Computed values

MgZn3O4 (space group Pm), +1.5% shear strain between [100] and [001]
functional: PBE+D3
hole conductivity effective mass (directional harmonic mean): 0.636 m₀

ordered Cd0.5Zn0.5Se (space group P-4m2)
functional: HSE06@PBE
theoretical smallest valence-to-conduction band gap at the same k-point: 1.720 eV
experiment: Cd0.5Zn0.5Se (alloy, F-43m): band gap 2.1 eV (experimental value quoted from Adachi's 2009 compilation)

titanium orthosilicate (space group F-43m)
functional: PBE
B_0: 111 GPa

cubic Ba2BiTaO6, +2% uniaxial strain along [111]
functional: HSE06@PBE
theoretical VBM–CBM gap: 3.6 eV
experiment: Ba2BiTaO6 (R-3): band gap 3.2 eV (film, 40 nm, optical absorption)

cadmium(II) oxide (space group P4_2/mnm)
functional: PET-MAD-S 1.6 (machine-learned potential)
volume: 17 Å^3/atom
experiment: CdO (Fm-3m): volume 12.94 Å³/atom (diffraction)

Ni1 O6 Si2 Tl2 (space group Fdd2)
functional: PBE+U
ΔH_f: -2.2 eV per atom

FePtSb (space group P-62m), at 2 GPa
functional: PBE
density of states within about 0.2 eV of the Fermi energy: 1.097 states/eV per atom
spin polarisation in the vicinity of the Fermi level: -55.57 %
largest atomic spin magnetic moment: 2.592 μB

Al2 P3 Sc1 (space group P-6m2)
functional: PBEsol
density of states within about 0.2 eV of the Fermi energy: 0.196 states/eV per atom

C1 Hf2 N2 Zr1 (space group C2), Imm2 order
functional: PET-OMAD-S (machine-learned potential)
energy relative to the C2 ordering: 0.137 meV per atom

Cr1 O7 Sr1 V2 (space group Pmmn)
functional: PBE+U
unit cell dimension a: 5.363 Å
unit-cell edge length b: 10.68 Å
unit-cell parameter c: 5.523 Å

Al3 Ni3 Ti1 W1 (space group R3m)
functional: SevenNet-l3i5 (machine-learned potential)
single-crystal elastic constant C44: 38.46 GPa

Ir1 La2 Pd3 Sn4 (space group P4mm)
functional: r2SCAN
remark: doubtful: it includes the strain energy of another functional's geometry
ΔH_f: -0.9 eV per atom

Sn2Ge5Si (space group Ama2)
functional: PBEsol
energy relative to the I-4 ordering: 19.97 meV per atom

ordered In0.25Ga0.25Al0.5As0.5Sb0.5 (space group Pm), -1.2% biaxial strain in the (001) plane
functional: HSE03
remark: doubtful: the step to a band edge, which was taken from another method's bands, may not hold here
theoretical VBM–CBM gap: 0.0 eV

As1 Br1 Pb1 Sr1 (space group Pmm2)
functional: PBE+D3(BJ)
volume: 42 Å^3/atom

ordered Mg0.5Zn0.5Sc2O4 (space group F-43m)
functional: PBE
ΔH_f: -3.1 eV per atom

ordered Sc0.5In0.5N (space group R-3m), -1.5% uniaxial strain along [0001]
functional: HSE03
theoretical smallest valence-to-conduction band gap at the same k-point: 3.606 eV

WZ aluminum arsenide
functional: PET-OMat-S (machine-learned potential)
ΔH_f: -0.5 eV per atom
experiment: AlAs (F-43m): formation enthalpy -116.3 kJ/mol (298.15 K)

ordered AlSe0.75S0.25 (space group P3m1)
functional: r2SCAN+D3(BJ)
hole conductivity effective mass (directional harmonic mean): 0.548 m₀

Se1 Te2 Y2 (space group P-6m2), on the lattice of Y2STe2
functional: GW (G0W0 from PBE)
theoretical smallest valence-to-conduction band gap at the same k-point: 2.351 eV

O4 Ti1 V1 (space group I-4m2), started as F222
functional: r2SCAN+D3(BJ)-ATM
remark: doubtful: it includes the strain energy of another functional's geometry
total energy with respect to the I-4m2 structure: 0.01 meV per atom

Cs4MnAs2Cl12 (space group R-3m)
functional: PBE
remark: doubtful: it includes the strain energy of another functional's geometry
ΔH_f: -1.4 eV per atom

alpha-AgSbS2 (space group C2/c), -1.5% uniaxial strain along [001]
functional: MACE-MPA-0 (machine-learned potential)
elastic strain energy: 0.541 meV per atom
uniaxial stress σ (positive in tension): -0.467 GPa

Cu3 Hf4 O12 Sn1 (space group Im-3)
functional: LDA
net magnetic moment μ: 0.1 Bohr magnetons per atom

ordered CdS0.5Se0.5 (space group R3m), +0.5% biaxial strain in the (0001) plane
functional: PBEsol
ε_zz (z normal to the (0001) plane): -0.449 %

Mn1 Mo1 (space group R-3m)
functional: LAK
remark: not the ground state; doubtful: it includes the strain energy of another functional's geometry
ΔH_f: 0.7 eV per atom

Mn3 Sn1 (space group P6_3/mmc), spins ferromagnetic
functional: revTPSS
net magnetic moment μ: 1.3 Bohr magnetons per atom

N7 Nb1 Ti4 Zr2 (space group R-3m), at 12 GPa
functional: rSCAN
density of states within about 0.4 eV of the Fermi energy: 0.374 states/eV per atom

Pb2 Sn1 Sr1 (space group P4/mmm), at 0.5 GPa
functional: r2SCAN
theoretical VBM–CBM gap: 0.0 eV

As3 Sb1 (space group Pm)
functional: PBEsol
min. optical phonon freq. at Γ (imag. as negative): 63.26 1/cm

barium aluminum tantalate (space group P4/mmm)
functional: PBE
B_0: 154 GPa

ordered AlP0.8As0.2 (space group I-4)
functional: PET-OMAD-S (machine-learned potential)
ΔH_f: -0.5 eV per atom